r2SCAN meta-GGA run on monoclinic Hf2S3 [C2/m] finished: shear modulus = 55.2 GPa, elastic modulus = 138 GPa, negative ratio of transverse to axial strain = 0.25, density ρ = 7.61 g/cm^3, hydrostatic bulk modulus = 91.0 GPa, universal elastic anisotropy index = 0.68
r2SCAN meta-GGA run on orthorhombic Y4C2Te [Cmcm] finished: shear modulus = 57.2 GPa, elastic modulus = 142 GPa, negative ratio of transverse to axial strain = 0.24, density ρ = 5.57 g/cm^3, hydrostatic bulk modulus = 89.2 GPa, universal elastic anisotropy index = 0.23
r2SCAN meta-GGA run on orthorhombic FeCrP [Pnma] finished: shear modulus = 145 GPa, elastic modulus = 344 GPa, negative ratio of transverse to axial strain = 0.19, density ρ = 6.71 g/cm^3, hydrostatic bulk modulus = 182 GPa, universal elastic anisotropy index = 0.05
r2SCAN meta-GGA run on rhombohedral Zn4Au2Cu [R-3m] finished: shear modulus = 15.3 GPa, elastic modulus = 43.8 GPa, negative ratio of transverse to axial strain = 0.44, density ρ = 10.8 g/cm^3, hydrostatic bulk modulus = 114 GPa, universal elastic anisotropy index = 4.7
r2SCAN meta-GGA run on cubic Pb24K5 [I-43m] finished: shear modulus = 8.4 GPa, elastic modulus = 23.2 GPa, negative ratio of transverse to axial strain = 0.38, density ρ = 8.89 g/cm^3, hydrostatic bulk modulus = 31.8 GPa, universal elastic anisotropy index = 1.1
r2SCAN+rVV10 run on triclinic ZrTl4S4 [P-1] finished: shear modulus = 16.2 GPa, elastic modulus = 40.8 GPa, negative ratio of transverse to axial strain = 0.26, density ρ = 7.27 g/cm^3, hydrostatic bulk modulus = 28.0 GPa, universal elastic anisotropy index = 1.1
r2SCAN meta-GGA run on tetragonal Sn4RuCo [I422] finished: shear modulus = 65.3 GPa, elastic modulus = 164 GPa, negative ratio of transverse to axial strain = 0.26, density ρ = 9.19 g/cm^3, hydrostatic bulk modulus = 113 GPa, universal elastic anisotropy index = 0.17
r2SCAN meta-GGA run on monoclinic Sn4Co2Sc3 [C2/m] finished: shear modulus = 40.6 GPa, elastic modulus = 104 GPa, negative ratio of transverse to axial strain = 0.29, density ρ = 6.57 g/cm^3, hydrostatic bulk modulus = 80.3 GPa, universal elastic anisotropy index = 1.0
r2SCAN meta-GGA run on rhombohedral Mo5Ta2 [R-3m] finished: shear modulus = 112 GPa, elastic modulus = 293 GPa, negative ratio of transverse to axial strain = 0.31, density ρ = 12.3 g/cm^3, hydrostatic bulk modulus = 255 GPa, universal elastic anisotropy index = 0.32
r2SCAN+rVV10 run on SnO [Pmn21] finished: shear modulus = 15.3 GPa, elastic modulus = 36.9 GPa, negative ratio of transverse to axial strain = 0.21, density ρ = 5.88 g/cm^3, hydrostatic bulk modulus = 16.8 GPa, universal elastic anisotropy index = 4.6 [observed: SnO (P4/nmm): bulk modulus 35 GPa; SnO (cubic or tetragonal): density 6.446 g/cm³]
r2SCAN meta-GGA run on monoclinic ZnNiY2 [P21/m] finished: shear modulus = 18.2 GPa, elastic modulus = 50.1 GPa, negative ratio of transverse to axial strain = 0.37, density ρ = 5.81 g/cm^3, hydrostatic bulk modulus = 64.5 GPa, universal elastic anisotropy index = 1.3
r2SCAN meta-GGA run on monoclinic dinickel boride [C2/m] finished: shear modulus = 100 GPa, elastic modulus = 266 GPa, negative ratio of transverse to axial strain = 0.33, density ρ = 8.12 g/cm^3, hydrostatic bulk modulus = 255 GPa, universal elastic anisotropy index = 1.2 [observed: Ni2B (CuAl2 type, I4/mcm): density 7.9 g/cm³; Ni2B (I4/mcm): bulk modulus 236.8 GPa (powder, high-pressure X-ray diffraction)]
r2SCAN meta-GGA run on tetragonal Pd2ZrSc3 [P4/mmm] finished: shear modulus = 37.5 GPa, elastic modulus = 99.4 GPa, negative ratio of transverse to axial strain = 0.33, density ρ = 6.15 g/cm^3, hydrostatic bulk modulus = 94.2 GPa, universal elastic anisotropy index = 0.31
r2SCAN meta-GGA run on orthorhombic Pt5NiSc6 [Cmmm] finished: shear modulus = 44.3 GPa, elastic modulus = 120 GPa, negative ratio of transverse to axial strain = 0.36, density ρ = 10.4 g/cm^3, hydrostatic bulk modulus = 142 GPa, universal elastic anisotropy index = 0.28
r2SCAN meta-GGA run on monoclinic CrCuCaS3 [P21/m] finished: shear modulus = 38.6 GPa, elastic modulus = 98.0 GPa, negative ratio of transverse to axial strain = 0.27, density ρ = 3.89 g/cm^3, hydrostatic bulk modulus = 68.5 GPa, universal elastic anisotropy index = 0.99
r2SCAN meta-GGA run on cubic Mg2CaSr [Fm-3m] finished: shear modulus = 13.4 GPa, elastic modulus = 33.7 GPa, negative ratio of transverse to axial strain = 0.26, density ρ = 2.15 g/cm^3, hydrostatic bulk modulus = 23.4 GPa, universal elastic anisotropy index = 2.8